Compound; Space group; System; Theory; Remark; Result; measured
Cd5S3Te2; Imm2; -0.75% biaxial strain in the (010) plane; HSE06; -; "a 4.316 Å; b 22.04 Å; c-axis length 6.062 Å; calculated density 5.262 g/cm^3; mean nearest-neighbor separation 2.601 Å; d_min(Cd–first shell) 2.539 Å"; -
NiSbSn; R-3m; -; r²SCAN; -; "a 4.523 Å; c-axis length 21.17 Å; calculated density 7.949 g/cm^3; mean nearest-neighbor separation 2.673 Å; d_min(Sn–first shell) 2.661 Å; distance from tin to the furthest atom in its first coordination sphere 3.146 Å"; -
Ca2Sr2SiGe; P-4m2; at 3 GPa; HSE06; -; "a 5.121 Å; c-axis length 7.234 Å; calculated density 3.117 g/cm^3; mean nearest-neighbor separation 3.133 Å; d_min(Ca–first shell) 3.131 Å; distance from calcium to the furthest atom in its first coordination sphere 3.139 Å"; -
α-NbO2; I41/a; +0.5% biaxial strain in the (001) plane; HSE06; -; "a 13.78 Å; c-axis length 5.914 Å; calculated density 5.911 g/cm^3; mean nearest-neighbor separation 1.951 Å; d_min(Nb–first shell) 1.918 Å; distance from niobium to the furthest atom in its first coordination sphere 2.164 Å"; unstrained NbO2 (I41/a): a = 13.7, c = 5.99 Å (powder neutron diffraction), density 5.9 g/cm³ (X-ray)
Zr3Ti3GaBi2; P-62m; -; r²SCAN; -; "a 7.347 Å; c-axis length 3.994 Å; calculated density 8.048 g/cm^3; mean nearest-neighbor separation 2.759 Å; d_min(Bi–first shell) 2.924 Å; distance from bismuth to the furthest atom in its first coordination sphere 3.023 Å"; -
Cs2InCl5; P4/mmm; -; HSE06; -; "a 7.572 Å; c-axis length 5.208 Å; calculated density 3.103 g/cm^3; mean nearest-neighbor separation 2.816 Å; d_min(In–first shell) 2.489 Å; distance from indium to the furthest atom in its first coordination sphere 2.604 Å"; -
chalcopyrite CdSiAs2; I-42d; -; r²SCAN; -; "a 5.920 Å; c-axis length 10.94 Å; calculated density 5.029 g/cm^3; mean nearest-neighbor separation 2.437 Å"; a = 5.884, c = 10.882 Å (chalcopyrite, 298 K), density 5.12 g/cm³ (chalcopyrite, 298 K, X-ray)
Sc2Ti2O7; Fd-3m; at 4 GPa; HSE06; -; "a 9.730 Å; calculated density 4.293 g/cm^3; mean nearest-neighbor separation 1.969 Å; d_min(Sc–first shell) 2.107 Å; distance from scandium to the furthest atom in its first coordination sphere 2.338 Å; relative volume change -1.786 %"; -
C16H8N2; P-1; at 4 GPa; HSE06+D3; -; "a 3.502 Å; b 7.927 Å; c-axis length 8.682 Å; calculated density 1.679 g/cm^3; mean nearest-neighbor separation 1.165 Å; d_min(N–first shell) 1.155 Å"; C16H8N2 (P-1): a = 3.798, b = 8.391, c = 9.099 Å (103 K, X-ray diffraction, on the paper's own axes)
Zr8Fe3Pt; C222; -; r²SCAN; -; "a 5.728 Å; b 8.978 Å; c-axis length 8.949 Å; calculated density 7.883 g/cm^3; mean nearest-neighbor separation 2.692 Å; d_min(Zr–first shell) 2.636 Å"; -
Mg4RhPd2Ag; R-3m; +2% biaxial strain in the (0001) plane; r²SCAN; -; "a 4.569 Å; c-axis length 21.71 Å; calculated density 6.610 g/cm^3; mean nearest-neighbor separation 2.667 Å; d_min(Ag–first shell) 2.802 Å; distance from silver to the furthest atom in its first coordination sphere 3.177 Å"; -
PbGe2Si5; Pmm2; +1.2% uniaxial strain along [001]; r²SCAN; -; "a 3.986 Å; b 3.986 Å; c-axis length 11.53 Å; calculated density 4.467 g/cm^3; mean nearest-neighbor separation 2.432 Å; distance from lead to the furthest atom in its first coordination sphere 2.614 Å"; -
MnCo7; Fm-3m; -; GGA-PBEsol; -; "a 6.925 Å; calculated density 9.351 g/cm^3; mean nearest-neighbor separation 2.448 Å; d_min(Mn–first shell) 2.448 Å; distance from manganese to the furthest atom in its first coordination sphere 2.448 Å"; -
LiNaBi2Se4; P2/m; -; GGA-PBEsol; -; "a 7.157 Å; b 4.133 Å; c-axis length 7.164 Å; calculated density 6.344 g/cm^3; mean nearest-neighbor separation 2.905 Å; conventional unit cell angle β 109.4 °"; -
C6H4ClN3; P-1; -; rVV10; -; "a 6.308 Å; b 7.037 Å; c-axis length 7.924 Å; calculated density 1.751 g/cm^3; mean nearest-neighbor separation 1.228 Å"; a = 6.376, b = 7.08, c = 7.992 Å (single crystal, 100 K, single-crystal diffraction, on the paper's own axes)
Nb2TiTa2C5; R3m; -; r²SCAN; -; "a 3.149 Å; c-axis length 38.48 Å; calculated density 9.886 g/cm^3; mean nearest-neighbor separation 2.216 Å; d_min(C–first shell) 2.188 Å; distance from carbon to the furthest atom in its first coordination sphere 2.250 Å"; -
Ta5WMo6; Immm; -; r²SCAN; -; "a 4.531 Å; b 6.410 Å; c-axis length 13.61 Å; calculated density 13.98 g/cm^3; mean nearest-neighbor separation 2.764 Å"; -
Sn4S3Te; Amm2; -; r²SCAN; -; "a 4.164 Å; b 11.97 Å; c-axis length 8.729 Å; calculated density 5.332 g/cm^3; mean nearest-neighbor separation 2.803 Å; d_min(S–first shell) 2.729 Å"; -
Cu2HgSiS4; I-42m; -; r²SCAN; -; "a 5.469 Å; c-axis length 10.27 Å; calculated density 5.231 g/cm^3; mean nearest-neighbor separation 2.239 Å"; Cu2HgSiS4 (wurtz-stannite, Pmn21): density 5.218 g/cm³ (300 K, X-ray)
Ca2PdPt5Al4; Cmmm; -; GGA-PBEsol; -; "a 5.556 Å; b 9.620 Å; c-axis length 7.820 Å; calculated density 10.09 g/cm^3; mean nearest-neighbor separation 2.639 Å"; -
MnFe; Cmmm; +1.2% biaxial strain in the (010) plane; GGA-PBEsol; doubtful; "a 3.510 Å; b 10.25 Å; c-axis length 3.514 Å; calculated density 8.730 g/cm^3; mean nearest-neighbor separation 2.434 Å; d_min(Mn–first shell) 2.436 Å"; -
MgAl2SnO6; P-3m1; -; HSE06+D3; -; "a 3.070 Å; c-axis length 13.75 Å; calculated density 4.334 g/cm^3; mean nearest-neighbor separation 1.870 Å; d_min(Mg–first shell) 2.086 Å; distance from magnesium to the furthest atom in its first coordination sphere 2.086 Å"; -
C6H12N2PdS4; P-1; -1% biaxial strain in the (100) plane; HSE06+D3; -; "a 6.519 Å; b 6.961 Å; c-axis length 7.525 Å; calculated density 2.026 g/cm^3; mean nearest-neighbor separation 1.274 Å; d_min(Pd–first shell) 2.310 Å"; C6H12N2PdS4 (P-1): a = 6.482, b = 7.034, c = 7.68 Å (295 K, X-ray diffraction, on the paper's own axes)
WSnO4; P213; -; r²SCAN; -; "a 7.346 Å; calculated density 6.141 g/cm^3; mean nearest-neighbor separation 1.851 Å"; a = 7.299 Å
CrRhNi2; I-4m2; -; GGA-PBEsol; -; "a 3.575 Å; c-axis length 7.202 Å; calculated density 9.823 g/cm^3; mean nearest-neighbor separation 2.528 Å"; -
Pb2RuTaO6; P4/mmm; -2% biaxial strain in the (110) plane; r²SCAN; -; "a 4.021 Å; c-axis length 7.861 Å; calculated density 10.36 g/cm^3; mean nearest-neighbor separation 2.115 Å; d_min(Pb–first shell) 2.656 Å; distance from lead to the furthest atom in its first coordination sphere 2.977 Å"; -
MgCd3Te4; P-4m2; -; HSE06; -; "a 4.628 Å; c-axis length 13.06 Å; calculated density 5.176 g/cm^3; mean nearest-neighbor separation 2.826 Å"; -
HfTe3Se; Ama2; -; r²SCAN; -; "a 7.249 Å; b 9.398 Å; c-axis length 8.968 Å; calculated density 6.961 g/cm^3; mean nearest-neighbor separation 2.803 Å"; -
Co3Ag2Cu2; C2/m; -; GGA-PBEsol; -; "a 8.534 Å; b 2.628 Å; c-axis length 7.862 Å; calculated density 9.808 g/cm^3; mean nearest-neighbor separation 2.459 Å; conventional unit cell angle β 93.92 °"; -
87R-silicon carbide; R3m; -; HSE06; -; "a 3.074 Å; c-axis length 218.7 Å; calculated density 3.238 g/cm^3; mean nearest-neighbor separation 1.882 Å; d_min(C–first shell) 1.881 Å; distance from carbon to the furthest atom in its first coordination sphere 1.890 Å"; "a = 3.08, c = 219.1 Å (87R); SiC (phase not stated): density 3.21 g/cm³ (300 K)"
Co2Rh4Ni5; P-1; -; GGA-PBEsol; -; "a 4.429 Å; b 5.659 Å; c-axis length 5.704 Å; calculated density 10.63 g/cm^3; mean nearest-neighbor separation 2.477 Å"; -
CuAu5In2; Pmm2; +1% biaxial strain in the (010) plane; r²SCAN; -; "a 4.674 Å; b 5.917 Å; c-axis length 5.174 Å; calculated density 14.83 g/cm^3; mean nearest-neighbor separation 2.848 Å; d_min(In–first shell) 2.862 Å"; -